Computed values

DFT (PBEsol) predicts that MgCdSSe (space group Pmm2) has a lattice constant a of 4.163 Å, a b lattice parameter of 4.170 Å and a unit cell dimension c of 5.825 Å.

DFT (PBE) predicts that the (110) surface of TiTaSi4 (space group F222) (6.3 Å film) has a surface formation energy of 2.42 J/m2.

DFT (PBE) gives the (001) surface of ZnSnO3 (space group C2/m) (6.0 Å film) a surface formation energy of 0.62 J/m2.

r2SCAN meta-GGA predicts that nitrogen-site carbon (C<sub>N</sub>) (next to 4 Sc and 2 Y) in Y<sub>2</sub>Sc<sub>3</sub>N<sub>5</sub> (space group Immm) (10% C doping) has a lattice constant a of 3.302 Å, a b lattice parameter of 4.719 Å, a unit cell dimension c of 16.58 Å, a mean dopant–neighbour distance over the 6 closest atoms of 2.357 Å and a relative change in volume per atom of 1.178 %.

r2SCAN+rVV10 gives rhombohedral bismuth(III) selenide (space group R-3m) a calculated smallest direct gap of 0.390 eV. Measurements on it find an optical gap of 0.29 eV (295 K, onset of interband absorption in infrared transmittance).

DFT (PBEsol) gives the (10-10) facet of Ce<sub>2</sub>ZrO<sub>6</sub> (space group P-3m1) (13.2-Å-thick slab) (remark: doubtful: it includes the strain energy of another functional's geometry) a surface formation energy of 1.40 J/m2.

PW91 gives FeNiB (space group Ima2) a calculated energy gap of 0.00 eV.

PET-OMAD-S (machine-learned potential) predicts that a freestanding sheet of Ti<sub>3</sub>GeS<sub>4</sub>Se<sub>4</sub> (remark: doubtful: the cell and its end members may not have kept one structure) has an enthalpy of mixing from the two-dimensional end members TiSSe and GeSSe of the same structure type of 33.08 meV/atom.

optB86b-vdW gives neutral antisite silicon on the germanium sublattice (Si<sub>Ge</sub>) (site 1 of 2) in SiGe<sub>5</sub>N<sub>8</sub> (space group I-4) (28-atom cell, chemical potentials of the pure elements) (remark: doubtful: it includes the strain energy of another functional's geometry) a formation enthalpy of -2.33 eV.

DFT (PBEsol) predicts that the (001) facet of ε-iron monosilicide (4.4-Å-thick slab) (remark: doubtful) has an average nearest-neighbor distance of 2.295 Å, a slab thickness d between the centres of the outermost atoms of 2.919 Å and a minimum nearest-neighbour distance of 2.279 Å.

r2SCAN meta-GGA predicts that a neutral yttrium interstitial (Y<sub>i</sub>) in yttrium niobate (space group P2<sub>1</sub>) (24-site supercell) has a M<sub>tot</sub> per cell of 1 μ_B and a largest single-site spin moment (m<sub>max</sub>) of 0.585 μ_B.

PET-OMAD-S (machine-learned potential) predicts that Nb<sub>2</sub>AsP (space group Pc) has a ΔH<sub>f</sub> of -0.90 eV atom⁻¹.